DFT results

## ZrW₃S₈ (Pmm2)
GFN1-xTB (tight binding) results
remark: doubtful: it relaxed to a cell whose proportions differ from the given one's by over 8%
volume: 18 Å³ per atom

## Li2MnNbO4 (Imma), +0.75% biaxial strain in the (010) plane
GGA-PBE results
volume: 10 Å³ per atom

## Ta₃Re₇ (P3m1), external pressure of 2 GPa
SevenNet-0 (machine-learned potential) results
volume: 16 Å³ per atom

## TiNiGe2Si2 (C2), at 5 GPa
PET-OMat-S (machine-learned potential) results
volume: 14 Å³ per atom

## rocksalt MnS, +2.4% biaxial strain parallel to (001)
GGA-PBE results
remark: not the ground state
volume: 17 Å³ per atom
measured: unstrained MnS (Fm-3m): volume 17.82 Å³/atom (diffraction)

## h-BN (P6₃/mmc)
r2SCAN+rVV10 results
volume: 9 Å³ per atom
measured: volume 9.04 Å³/atom (diffraction)

## Ba₂FeTaO₆ (P4/mmm), external pressure of 12 GPa
MACE-MPA-0 (machine-learned potential) results
volume: 13 Å³ per atom

## Li₂AgSb (F4̄3m)
r²SCAN results
volume: 18 Å³ per atom
measured: volume 17.83 Å³/atom (diffraction)

## CuZn₂O₃ (P3m1)
GGA-PBE results
volume: 12 Å³ per atom

## NbPCl (P6̄m2)
PBE+D3(BJ) results
volume: 18 Å³ per atom

## ordered Sn₀.₅Ge₀.₅ (I4̄m2), external pressure of 2 GPa
PET-OMAD-S (machine-learned potential) results
volume: 22 Å³ per atom

## Cu3Se2Te (P3m1)
GGA-PBEsol results
volume: 20 Å³ per atom